Calculated properties

Compound & Symmetry & System & Functional & Remark & Volume [Å³/atom] & experiment \\
\hline
NaCl-type chromium monocarbide & - & - & optB88-vdW & - & 8.7 & - \\
YNa$_2$KCl$_6$ & R3 & - & PET-OMAD-S (machine-learned potential) & - & 27.8 & - \\
Zn$_2$BeHgS$_4$ & R3m & - & r²SCAN & - & 19.7 & - \\
ZrLi$_2$KCsSe$_4$ & P2 & - & GGA-PBEsol & - & 29.6 & - \\
TiSe (titanium monoselenide) & P6$_3$/mmc & - & HISS & - & 16.5 & volume 17.06 Å³/atom (diffraction) \\
CdScLaZn & F$\bar{4}$3m & - & GGA-PBEsol & - & 23.7 & - \\
CdSnO$_3$ (cadmium metastannate) & Cmcm & - & GGA-PBEsol & - & 12.0 & - \\
trigonal barium disilicide & - & - & GGA-PBEsol & - & 24.4 & volume 25.20 Å³/atom (diffraction) \\
AlAg$_8$ & I4/mmm & -1.5% biaxial strain parallel to (110) & r²SCAN & - & 16.9 & - \\
Al$_2$In$_5$Sb$_7$ & R3m & - & GGA-PBEsol & - & 33.0 & - \\
cubic copper(I) nitride & - & - & rev-vdW-DF2 & - & 14.2 & volume 13.87 Å³/atom (diffraction) \\
beta-molybdenum disilicide & P6$_2$22 & -2.4% biaxial strain parallel to (10$\bar{1}$0) & HSE & - & 12.7 & unstrained MoSi2 (I4/mmm): volume 13.42 Å³/atom (diffraction) \\
Sn$_8$CoFe$_3$ & P422 & - & GGA-PBEsol & doubtful & 18.1 & - \\
RbAu2AsSe4 & I222 & at 1.5 GPa & GGA-PBEsol & - & 26.8 & - \\
ordered AlSb$_{0.5}$As$_{0.5}$ & P4/mmm & uniaxially strained by -1.2% along [110] & PET-OMat-S (machine-learned potential) & - & 21.2 & - \\
Al$_3$Ca$_2$ & Immm & - & SOGGA & - & 23.9 & - \\